First-principles data

GGA-PBE run on TmFe12B6 (space group R-3m) finished: volume = 10.2 Å³ per atom
revPBE run on B2Ir2Zn (space group I4/mmm, no. 139), (001) in-plane biaxial strain of -3.6% finished: volume = 11.2 Å³ per atom [experimental value: unstrained B2Ir2Zn (I4/mmm): volume = 11.08 Å³/atom (diffraction)]
GGA-PBEsol run on Co2Pd3Si10 (space group I4/mmm), +1.6% biaxial strain in the (001) plane finished: volume = 14.4 Å³ per atom
GGA-PBE run on Si5Sn (space group P3m1, no. 156), (0001) in-plane biaxial strain of +0.5% finished: volume = 22.9 Å³ per atom
MACE-MPA-0+D3(BJ) (machine-learned potential) run on BeCd4Zn3S8 (space group Pm) finished: volume = 21.4 Å³ per atom
PBE+D3(BJ) run on MgCd4SSe4 (space group Imm2) (remark: doubtful: the cell isn't fully relaxed) finished: volume = 27.6 Å³ per atom
CHGNet 0.3.0 (machine-learned potential) run on C2N3V2W3 (space group Pm, no. 6), (001) in-plane biaxial strain of -3% finished: volume = 9.6 Å³ per atom
GGA-PBEsol run on Na3P (space group Fm-3m, no. 225) finished: volume = 20.8 Å³ per atom [experimental value: Na3P (P63/mmc): volume = 23.32 Å³/atom (165 K, diffraction)]